First-principles data

According to DFT (PBE), rhombohedral Cd2Hg2ZnTe5 (space group #160) (-0.75% biaxial strain in the (0001) plane) has an energy relative to the unstrained cell of 0.947 meV/atom and a mean in-plane stress, positive in tension of -0.515 GPa.
According to DFT (PBE), cubic nickelous oxide (space group #225) (-2.4% biaxial strain in the (001) plane) (remark: doubtful) has a volume of 8.9 Å³ per atom. As measured, unstrained NiO (Fm-3m) has a volume of 9.11 Å³/atom (diffraction).
According to DFT (PBEsol), monoclinic IrPtNi2Si4 (space group #6) (+2.4% biaxial strain in the (100) plane) has a volume of 13.7 Å³ per atom.
According to optB88-vdW, Hf2Zr2C3P (space group R-3m) has a computed band gap of 0.00 eV.
According to DFT (PBE), trigonal Cd4SSeTe2 (space group #156) (P3m1 order with 20% unlike pairs) has a lattice constant a of 4.487 Å, a lattice constant c of 14.66 Å, a density of 5.300 g/cm³ and a mean distance to the nearest neighbour of 2.708 Å.
According to PET-OMat-S (machine-learned potential), monoclinic Pb2SiGe3 (space group #8) (+1.2% uniaxial strain along [001]) has a volume of 29.4 Å³ per atom.
At the DFT (r2SCAN) level, rhombohedral yttrium monoaluminate (space group #155) (+1.2% uniaxial strain along [1-100]) shows a volume of 11.4 Å³ per atom. In the lab, unstrained YAlO3 (P63/mmc) shows a volume of 12.34 Å³/atom (diffraction).
According to PET-OMat-S (machine-learned potential), tetragonal InGa2Al5N8 (space group #111) has a volume of 11.5 Å³ per atom.